Compound; Symmetry; Functional; Remark; Result; experiment
Zn2Si2As3P; C2, #5; HSE06 hybrid DFT; -; "calculated minimum direct band gap 1.76 eV; calculated band gap including spin-orbit coupling 1.71 eV"; -
RhSbS; P213; HSE06 hybrid DFT; -; "calculated minimum direct band gap 1.84 eV; density ρ 7.78 g/cm³; decomposition energy ΔE_d (compound minus competing phases) -134 meV atom⁻¹"; density 7.79 g/cm³ (pyrite type, 298 K, ordered, X-ray density)
BiCd2SbO6; R3, #146; r2SCANh; -; "calculated minimum direct band gap 3.62 eV; calculated band gap including spin-orbit coupling 3.07 eV; density ρ 7.91 g/cm³; decomposition energy ΔE_d (compound minus competing phases) 29 meV atom⁻¹"; -
fergusonite PrNbO4; -; HSE06 hybrid DFT; 4f levels left out; calculated minimum direct band gap 5.43 eV; -
LiSi2N3; Cmc21; HSE06 hybrid DFT; -; calculated minimum direct band gap 6.98 eV; -
BaCdGeTe4; Ama2; r2SCAN meta-GGA; -; calculated minimum direct band gap 0.92 eV; -
sulvanite-type Cu3TaSe4; P-43m; HSE06 hybrid DFT; -; "calculated minimum direct band gap 2.99 eV; calculated band gap including spin-orbit coupling 2.39 eV"; band gap 2.43 eV (powder, optical absorption)
cesium dysprosium beryllium telluride CsDyBeTe3; Cmcm, #63; HSE06 hybrid DFT; 4f levels left out; "calculated minimum direct band gap 2.09 eV; calculated band gap including spin-orbit coupling 1.79 eV"; -
NaGe3P3; Pmc21; HSE06 hybrid DFT; -; "calculated minimum direct band gap 2.07 eV; calculated band gap including spin-orbit coupling 1.80 eV"; band gap 2.06 eV (powder, diffuse reflectance)
Ba3Te2O9; P63/mmc, #194; HSE06 hybrid DFT; -; "calculated minimum direct band gap 4.54 eV; calculated band gap including spin-orbit coupling 4.55 eV"; -
Er2TeS2; Pnma, #62; HSE06 hybrid DFT; 4f levels left out; calculated minimum direct band gap 0.65 eV; -
sodium magnesium antimonide NaMgSb; P4/nmm, #129; HSE06 hybrid DFT; -; "calculated minimum direct band gap 1.72 eV; calculated band gap including spin-orbit coupling 1.38 eV"; -
Mg2ZnSeS2; Cmc21, #36; r2SCAN meta-GGA; -; calculated minimum direct band gap 3.38 eV; -
Y2Si3O3N4; P-421m, #113; DFT (PBEsol); -; calculated minimum direct band gap 3.40 eV; -
hexagonal Gd2O2S; -; HSE06 hybrid DFT; -; calculated minimum direct band gap 4.34 eV; optical gap 4.6 eV (roughly, at an unstated temperature)
lithium nickel tin oxide LiNiSnO4; Imma, #74; HSE06 hybrid DFT; -; "calculated minimum direct band gap 2.55 eV; density ρ 5.40 g/cm³; decomposition energy ΔE_d (compound minus competing phases) 40 meV atom⁻¹"; -